Computed values

## trigonal InAl2Sb3 in P3m1
PET-OMat-S (machine-learned potential) results
elastic modulus C44: 20.67 GPa
Poisson's ratio (Voigt–Reuss–Hill average): 0.283
empirically estimated Vickers hardness: 3.426 GPa
polycrystalline P-wave velocity: 4.042 km s⁻¹
aggregate shear-wave velocity V_S: 2.225 km s⁻¹
θ_D^el: 231.9 K

## rhombohedral strontium titanate in R3m, +1.5% isotropic strain within the (11-20) plane
PET-OMat-S+D3(BJ) (machine-learned potential) results
strain energy E_s: 4.627 meV/atom
average in-plane normal stress (+ tensile, − compressive): 4.010 GPa

## hexagonal CaMg9Co2 in P6/mmm, -0.8% [1-100] uniaxial strain
PBE results
average volume per atom: 22 Å^3/atom

## rhombohedral Cs3LuH3Br3 in R3m, at 1 gigapascals
PET-OMat-S (machine-learned potential) results
average volume per atom: 32 Å^3/atom

## HgZnCl4, free-standing 2D crystal
PBE results
calculated energy gap: 2.5 eV

## trigonal MoSi4C5 in P3m1, +0.8% [11-20] uniaxial strain
PBEsol results
lattice parameter along the a axis: 3.094 Å
lattice parameter c: 13.08 Å
calculated density: 4.088 g cm⁻³
mean nearest-neighbour (NN) spacing: 1.901 Å
shortest C–neighbor distance in the first coordination shell: 1.886 Å
distance from C to its farthest first-shell neighbor: 2.089 Å

## tetragonal aluminum arsenate in I-4, -0.8% isotropic strain within the (001) plane
HSE06@PBE results
calculated energy gap: 6.4 eV

## rock salt lead selenide in Fm-3m, -1% isotropic strain within the (111) plane
LAK results
strain energy E_s: 1.579 meV/atom
average in-plane normal stress (+ tensile, − compressive): -0.766 GPa

## InGaS2, free-standing 2D crystal, in-plane strain: +1%, biaxial
PBE results
electron band mass: 0.22 m₀

## orthorhombic MgSnO2 in Imma, +1.5% [010] uniaxial strain
SevenNet-l3i5+D3(BJ) (machine-learned potential) results
average volume per atom: 17 Å^3/atom

## SrCo2ZrO6 in P4/mmm
PBE results
remark: doubtful: it includes the strain energy of another functional's geometry
ΔH_f: -2.0 eV atom⁻¹

## monoclinic YScIn2N4 in Cm
optB88-vdW results
average volume per atom: 13 Å^3/atom

## Cd2Be2S3Se in Pmm2
MS2 results
calculated energy gap: 1.9 eV

## rhombohedral CdHfBr6 in R3
PBE+D3(BJ) results
remark: without LO-TO splitting
ω_max(Γ): 196 1/cm

## tetragonal Sr3HfTiO7 in I4mm, -2% isotropic strain within the (110) plane
LAK results
calculated energy gap: 2.4 eV

## trigonal aluminum antimonate in P3121
PBEsol results
remark: doubtful: it includes the strain energy of another functional's geometry
ΔH_f: -1.6 eV atom⁻¹

## orthorhombic Fe2Co2PdNi3 in Pmm2
r2SCAN+rVV10 results
remark: doubtful: it includes the strain energy of another functional's geometry
ΔH_f: -0.1 eV atom⁻¹

## monoclinic TaVO5 in Pm, at 1.5 gigapascals
PET-OMat-S (machine-learned potential) results
average volume per atom: 13 Å^3/atom
measured: TaVO5 (Pnma) at ambient pressure: volume = 16.19 Å³/atom (diffraction)

## rhombohedral Cs2Sc2SO3 in R-3m
PW91 results
average volume per atom: 28 Å^3/atom

## orthorhombic Mg2Cd2SiGeO8 in Imm2
PBEsol results
average volume per atom: 11 Å^3/atom

## trigonal Zr3Mo2AlN6 in P3m1, -3% [0001] uniaxial strain
PBEsol results
strain averaged over the two transverse directions: 0.915 %

## hexagonal Ta3C2Si in P63/mmc
r2SCAN+SOC results
mean density of states in a window of roughly ±0.4 eV centred on E_F: 0.431 states/eV per atom

## cubic CaMgPt6O8 in Pm-3, +3% isotropic strain within the (110) plane
MACE-MPA-0 (machine-learned potential) results
average volume per atom: 13 Å^3/atom

## Nb2WVO8 in C2/m, +0.8% biaxial strain in the (100) plane
PBE results
remark: not the ground state
distance from O to its farthest first-shell neighbor: 2.073 Å
strain component in the direction normal to (100): -0.969 %

## tetragonal lead titanate
MACE-MPA-0+D3(BJ) (machine-learned potential) results
ΔH_f: -2.5 eV atom⁻¹
measured: formation enthalpy = -1191 kJ/mol (single crystal, 298 K, Knudsen effusion mass spectrometry with DSC heat capacities)

## rock-salt VC in Fm-3m, at 15 GPa
GFN1-xTB (tight binding) results
average volume per atom: 8 Å^3/atom
measured: VC (Fm-3m) at ambient pressure: volume = 9.14 Å³/atom (diffraction)

## W3MoO12 in I4mm, at 3 GPa
RPBE results
average volume per atom: 14 Å^3/atom

## Ta2O5 in Pmmn, -1% biaxial strain in the (001) plane
PBEsol results
calculated energy gap: 2.3 eV
measured: Ta2O5 (phase not stated): band gap = 4.0 eV (n-type)

## orthorhombic Sr2CaTi3O9 in Cmmm, +1% [010] uniaxial strain
rigid-ion Morse (force field) results
strain energy E_s: 0.925 meV/atom
uniaxial stress σ (positive in tension): 2.513 GPa

## BaPbS2 in R-3m, -2% uniaxial strain along [11-20]
PET-OMAD-S (machine-learned potential) results
strain energy E_s: 1.812 meV/atom
uniaxial stress σ (positive in tension): -0.990 GPa

## monoclinic Mg2GeSiN4 in Pc
r²SCAN results
calculated lowest direct bandgap: 4.457 eV

## cubic lithium orthoantimonate in P-43m
PBEsol+D3(BJ) results
average volume per atom: 19 Å^3/atom
measured: Li3SbO4 (P2/c): volume = 9.49 Å³/atom (293 K, diffraction)